First-principles data

r2SCAN meta-GGA run on Zr3WMo2N6 [P1], neutral W-on-Mo antisite (site 2 of 2), 36-atom cell, from the pure elements finished: defect formation energy = 0.60 eV
DFT (PBE) run on orthorhombic Si2CGe [Pmn21], (100)-oriented surface, 8.4 Å thick finished: surface energy = 0.57 J/m²
MACE-MPA-0 (machine-learned potential) run on cubic Ag3Zn [Pm-3m], neutral antisite Zn on the Ag sublattice (ZnAg), supercell size: 32 atoms, chemical potential limit: Ag-rich finished: defect formation energy = 0.08 eV
DFT (PBE) run on tetragonal Hf3C2N [I4/mmm] finished: density of states within about 0.4 eV of the Fermi level = 0.199 states/eV per atom
DFT-LDA run on trigonal ZrMoS3Te [P3m1] (remark: doubtful) finished: density of states within about 0.4 eV of the Fermi level = 0.221 states/eV per atom
rev-vdW-DF2 run on trigonal Ge2As2Te5 [P-3m1], Al incorporated on the Ge sublattice (AlGe), 1/8 substitution finished: lattice constant a = 4.141 Å, lattice constant c = 16.62 Å, mean distance from the doped site to its 6 nearest neighbours = 2.888 Å, change in volume per atom = -0.697 %
DFT (PBEsol) run on 4H-CdI2 [P63mc], sheet, 3 layers finished: calculated smallest direct gap = 2.367 eV [experiment: CdI2 (P63mc): smallest direct gap = 3.8 eV (at an unstated temperature, by optical reflectivity, on a single crystal)]
PBEsol+D3(BJ) run on trigonal SrAlGeH [P3m1], neutral Sr-site vacancy (VSr), vs. pure elements, 36 atoms/cell (remark: doubtful: it includes the strain energy of another functional's geometry) finished: defect formation energy = 4.99 eV